{"formula": "2H-CuInO2", "sg": "P63/mmc", "xc": "PBEsol+U", "mean atomic volume [Å³ per atom]": 13.6, "measured": "CuInO2 (R-3m): volume 13.60 Å³/atom (diffraction)"}
{"formula": "In3GaSe4", "sg": "Pm", "case": "-1.2% uniaxial strain along [100]", "xc": "PET-OMat-S+D3(BJ) (machine-learned potential)", "mean atomic volume [Å³ per atom]": 27.9}
{"formula": "Au3Se2", "sg": "P-421m, No. 113", "xc": "r2SCAN", "mean atomic volume [Å³ per atom]": 22.5}
{"formula": "Zn2CuAg", "sg": "P4/mmm, No. 123", "xc": "PBE", "mean atomic volume [Å³ per atom]": 14.6}
{"formula": "CoPt3Ni2", "sg": "C2/m", "case": "+0.75% biaxial strain in the (001) plane", "xc": "PBEsol", "net spin moment [Bohr magnetons per atom]": 0.69}
{"formula": "Pd2Ni7Sn3", "sg": "P3m1", "xc": "PET-OMat-S (machine-learned potential)", "elastic modulus C11 [GPa]": 240.2, "elastic modulus C12 [GPa]": 133.5, "elastic modulus C13 [GPa]": 103.3, "elastic modulus C33 [GPa]": 240.4, "elastic modulus C44 [GPa]": 16.65}
{"formula": "PtNi5Al2", "sg": "R-3m", "xc": "EAM (force field)", "remark": "without LO-TO splitting", "highest Γ-point phonon frequency [cm⁻¹]": 321}
{"formula": "SnPbO2", "sg": "P4mm, No. 99", "xc": "r2SCAN+rVV10", "remark": "doubtful: it includes the strain energy of another functional's geometry", "heat of formation [eV per atom]": -1.39}
{"formula": "HfSiO4", "sg": "Fmmm", "case": "-2.4% uniaxial strain along [010]", "xc": "r2SCAN", "electron effective mass [m_e]": 0.75}
{"formula": "Co6WTa", "sg": "P-6m2, No. 187", "xc": "optB88-vdW", "mean atomic volume [Å³ per atom]": 11.7}
{"formula": "delafossite TaAgN2", "xc": "PET-OMat-S (machine-learned potential)", "mean atomic volume [Å³ per atom]": 13.7}
{"formula": "CaZnO2", "sg": "P-4m2", "xc": "PBEsol", "calculated VBM–CBM gap [eV]": 1.25}
{"formula": "FeTeSe", "sg": "Pmn21", "case": "+2% biaxial strain in the (001) plane", "xc": "PBE", "mean atomic volume [Å³ per atom]": 19.6}
{"formula": "MoReS2Se2", "sg": "P-6m2", "case": "+1% biaxial strain in the (0001) plane", "xc": "r2SCAN+D3(BJ)", "average DOS within approximately ±0.2 eV of the Fermi level [states/eV per atom]": 0.556, "elastic strain energy [meV atom⁻¹]": 1.858, "mean in-plane stress σ∥ (positive = tensile) [GPa]": 1.450}
{"formula": "ScTeCl", "case": "sheet, +1.2% uniaxial strain in its plane, at right angles to a shortest lattice vector", "xc": "HSE06", "E_vac − E_CBM [eV]": 4.52}
{"formula": "OsZr", "sg": "Pm-3m, No. 221", "xc": "SevenNet-0 (machine-learned potential)", "mean atomic volume [Å³ per atom]": 17.9, "measured": "volume 17.37 Å³/atom (diffraction)"}
{"formula": "Sn2SrCaSe6", "sg": "P4/mmm, No. 123", "xc": "r2SCAN", "mean atomic volume [Å³ per atom]": 29.1}
{"formula": "Ni2MoTiSi4", "sg": "P2/m, No. 10", "xc": "MACE-MPA-0 (machine-learned potential)", "polycrystalline shear modulus in the Voigt-Reuss-Hill approximation [GPa]": 58.38, "Hill-averaged Young's modulus [GPa]": 158.0}
{"formula": "Mg4N", "sg": "Pm-3m", "xc": "r2SCAN", "average DOS within approximately ±0.2 eV of the Fermi level [states/eV per atom]": 0.344}
{"formula": "CoAu2SiO4", "sg": "Pc, No. 7", "xc": "PBE+U", "net spin moment [Bohr magnetons per atom]": 0.38}
{"formula": "ordered Ti0.25Zr0.75N", "sg": "Cmmm, No. 65", "xc": "PBE", "density [g/cm3]": 6.782, "nearest-neighbor distance averaged over all atoms [Å]": 2.239, "lattice parameter a [Å]": 6.383, "unit cell dimension b [Å]": 9.043, "lattice parameter c [Å]": 3.203, "avg. NN distance at the Ti site (6 neighbors) [Å]": 2.217}
{"formula": "MgZn3Se2Te2", "sg": "P3m1", "xc": "PET-OMat-S (machine-learned potential)", "mean atomic volume [Å³ per atom]": 27.6}
{"formula": "Hf2ZrS2Se4", "case": "sheet, -2% biaxial strain in its plane", "xc": "PBE", "elastic strain energy [meV atom⁻¹]": 8.865, "average in-plane stress (tensile positive) [N/m]": -1.835}
{"formula": "Ni2Pd3PtFe2", "sg": "Pmm2, No. 25", "case": "(001) plane strained biaxially by +0.8%", "xc": "PBEsol", "lattice parameter a [Å]": 3.747, "unit cell dimension b [Å]": 3.782, "lattice parameter c [Å]": 7.375, "density [g/cm3]": 11.81, "nearest-neighbor distance averaged over all atoms [Å]": 2.583, "distance from palladium to the closest atom in its first coordination shell [Å]": 2.533}